{"formula": "sodium nickel oxide", "sg": "P2₁/c, no. 14", "case": "+3% biaxial strain in the (001) plane, other dimensions held", "xc": "PBEsol", "maximum local spin moment [Bohr magnetons]": 0.703, "ΔE vs. the undeformed cell [meV per atom]": 12.96, "mean in-plane stress (negative in compression) [GPa]": 7.038, "measured": "unstrained NaNiO2 (monoclinic Jahn-Teller distorted layered structure, C2/m): ordered moment = 1 μB (powder, for Ni, neutron diffraction)"}
{"formula": "rutile (titanium dioxide)", "xc": "PBEsol", "static ε_r": 444, "measured": "static permittivity = 100 (rutile, ceramic)"}
{"formula": "CoHfBe₂", "sg": "Fm3̄m, no. 225", "xc": "r2SCAN+rVV10", "remark": "doubtful: it includes the strain energy of another functional's geometry", "E_f [eV atom⁻¹]": -0.1}
{"formula": "tungsten triselenide", "sg": "Pm3̄m, no. 221", "xc": "WC", "V/N [Å³ per atom]": 29}
{"formula": "indium monosulfide", "sg": "P6₃/mmc, no. 194", "xc": "SevenNet-0+D3(BJ) (machine-learned potential)", "Voigt–Reuss–Hill shear modulus [GPa]": 16.08, "E_VRH [GPa]": 42.24, "elastic constant C11 [GPa]": 83.34, "elastic constant C12 [GPa]": 35.74, "elastic constant C13 [GPa]": 15.28, "elastic constant C33 [GPa]": 55.02}
{"formula": "ZnMgTe₂", "sg": "P4̄m2, no. 115", "case": "on the lattice of CdZnTe2", "xc": "B3LYP", "calculated bandgap [eV]": 2.8}
{"formula": "TiNb3Li4", "sg": "Im-3m", "xc": "MACE-MPA-0 (machine-learned potential)", "lowest ω_opt(Γ) (< 0 if imaginary) [cm-1]": 15.82}
{"formula": "AsVSe4", "case": "sheet", "xc": "PBEsol", "average in-plane Young's modulus of the sheet [N/m]": 61.13}